First-principles data

monoclinic BiSb3Se3Te3 in Cm, 2D form, 2 layers by PBE+D3(BJ) → energy of cleavage 0.4 J m-2
trigonal InAl3N4 in P3m1, (11-20) surface, 8.0 Å film by DFT (PBEsol) → calculated bandgap energy 1.4 eV
monoclinic AgAl in P2/m, (100) surface, 3.7 Å film by DFT (PBE) → average nearest-neighbor distance ⟨d_NN⟩ 2.668 Å, separation of the film's two opposite outermost atomic planes 2.920 Å, smallest interatomic separation 2.635 Å
rhombohedral PbB2SnO6 in R-3, Pb_Sn⁰, 40-atom cell by HSE06@PBE → calculated max. energy gap near E_F 3.263 eV, calculated occupied-unoccupied gap 3.263 eV
Pb3S2Se in P-3m1, (11-20) surface, 4.2 Å film by hybrid DFT (HSE06) → calculated bandgap energy 2.3 eV
H2Al2SO3, Vac_Al⁰ (4-fold site) in a sheet, 32-atom cell by PBE+D3(BJ) → net spin magnetic moment per cell 1 μB, largest single-site spin moment (m_max) 0.210 μB
WMoTe2S2, 2D form by optB88-vdW → electronic density of states near the Fermi level (within about 0.4 eV) 0.261 states/eV per atom, mixing energy relative to isostructural WMoTe4 and WMoS4 sheets -72.93 meV per atom
L12 ScIr3, (111) surface, 11.2 Å film by DFT (r2SCAN) → electronic density of states near the Fermi level (within about 0.2 eV) 0.942 states/eV per atom
trigonal Ga2NP in P3m1, (11-20) surface, 5.3 Å film by DFT (PBEsol) → ionisation energy 5.4 eV
hexagonal HfNbC2 in P-6m2 by DFT (PBEsol) → electronic density of states near the Fermi level (within about 0.2 eV) 0.491 states/eV per atom, Fermi velocity averaged over the Fermi surface 4.563 10⁵ m/s
trigonal Mo2S3Se in P-3m1, Se_S⁰ (site 2 of 3), 36-atom cell, from the pure elements by DFT (PBE) (remark: doubtful: it includes the strain energy of another functional's geometry) → defect formation energy 0.6 eV
trigonal Pb2SnSeTe2 in P-3m1, (10-10) surface, 15.7 Å film by hybrid DFT (HSE06) → ionisation energy 4.7 eV
orthorhombic ZnCdHg2S3Se in Pmm2 by Stillinger-Weber (force field) → aggregate shear-wave velocity V_S 1.916 km s⁻¹, Debye temperature from elastic wave velocities 221.1 K
monoclinic GeSi2N4 in P2_1/m, (010) surface, 4.5 Å film by DFT (PBE) → ionisation energy 5.9 eV
monoclinic Ti2CN in C2/m, (010) surface, 6.0 Å film by DFT (r2SCAN) (remark: doubtful) → electronic density of states near the Fermi level (within about 0.2 eV) 0.514 states/eV per atom
tetragonal SrPd2As2 in P4/mmm, In_Pd, 12.5% In by DFT (r2SCAN) → electronic density of states near the Fermi level (within about 0.4 eV) 0.296 states/eV per atom
orthorhombic MgTiSnO5 in Cmc2_1 by SevenNet-l3i5 (machine-learned potential) → cell volume per atom 13 Å³ per atom
cubic YB6 in Pm-3m by DFT (PBE) → a 4.098 Å, density 3.710 g/cc, average nearest-neighbor distance ⟨d_NN⟩ 1.827 Å, smallest interatomic separation 1.630 Å [measured: a = 4.1 Å (single crystal, X-ray diffraction), density = 3.72 g/cm³ (288 K)]
monoclinic Ga3AlSb4 in Cm by DFT (r2SCAN) → Debye temperature from elastic wave velocities 275.4 K
orthorhombic MgZn2Te3 in Imm2, Bi_Zn, 1 in 10 by AM05 → net spin magnetic moment per cell 0.999 μB, largest single-site spin moment (m_max) 0.305 μB
diamond-cubic Ge by DFT (PBE) → electronic density of states near the Fermi level (within about 0.4 eV) 0.036 states/eV per atom
BiSbSeTe2, I_Te (site 2 of 4) in a sheet, 1 in 8 by PBE+D3(BJ) (remark: doubtful: it includes the strain energy of another functional's geometry) → ΔE_sub 0.0 eV
2H-SnS2, 2D form, 2 layers by r2SCAN+D3(BJ) → ionisation energy 7.1 eV [measured: SnS2 (P-3m1): ionisation energy = 6.54 eV]
Au in Fm-3m, (111) surface, 12.0 Å film by DFT (PBEsol) → electronic density of states near the Fermi level (within about 0.2 eV) 0.309 states/eV per atom
monoclinic NaNCO in Cm by DFT (PBE) → static dielectric constant ε_0 5
GeSi3C3Sn in P3m1, (11-20) surface, 8.4 Å film by DFT (PBEsol) → electronic density of states near the Fermi level (within about 0.2 eV) 0.271 states/eV per atom
MgPbO2 in P4mm, sheet, 4 layers by DFT (LDA) → energy of cleavage 0.3 J m-2
ZrNb2 in Fd-3m, neutral Zr-on-Nb antisite, 24-atom cell by DFT (PBEsol) → electronic density of states near the Fermi level (within about 0.4 eV) 1.546 states/eV per atom
monoclinic Sc2TiSiO7 in Cm, (010) surface, 13.0 Å film by PW91 → electron affinity χ 2.3 eV
pyrite-type RhTe2, Vac_Te⁰, 24-atom cell, Te-rich by DFT (r2SCAN) → defect formation energy 1.7 eV
BiSb3Se4Te2, Vac_Se⁰ (site 3 of 4) in a sheet, 20-atom cell, from the pure elements by DFT (PBEsol) → defect formation energy 1.3 eV
monoclinic ZrO2 in P21/c, (001) surface, 7.8 Å film by DFT (PBEsol) → ionisation energy 7.2 eV